monoclinic RbBiO₂ (C2/c) by PBE -> formation energy from the elements -1.34 eV atom⁻¹
orthorhombic CaPbO₂ (Pmma) by r2SCAN (remark: doubtful: it includes the strain energy of another functional's geometry) -> formation energy from the elements -2.16 eV atom⁻¹
NbVN2 (P3m1) by PET-OMat-S (machine-learned potential) -> formation energy from the elements -0.81 eV atom⁻¹
rhombohedral TiCu (R3̄m) by PBEsol -> formation energy from the elements 0.11 eV atom⁻¹ [expt.: TiCu (P4/nmm): formation enthalpy = -19.2 kJ/mol, or -0.0995 eV/atom (powder, high-temperature calorimetry)]
orthorhombic La₂Mn₃Ge₂Si₄ (Cmcm) by PBE -> formation energy from the elements -0.40 eV atom⁻¹
tetragonal RbLiTa₂O₆ (P4/mmm) by PBE (remark: doubtful: it includes the strain energy of another functional's geometry) -> formation energy from the elements -2.65 eV atom⁻¹
trigonal ordered WS₁.₂₅Se₀.₇₅ (P3m1) by optB88-vdW (remark: doubtful: it includes the strain energy of another functional's geometry) -> formation energy from the elements -0.81 eV atom⁻¹
cubic Ba₂PbTiO₆ (Fm3̄m) by PBE -> formation energy from the elements -2.41 eV atom⁻¹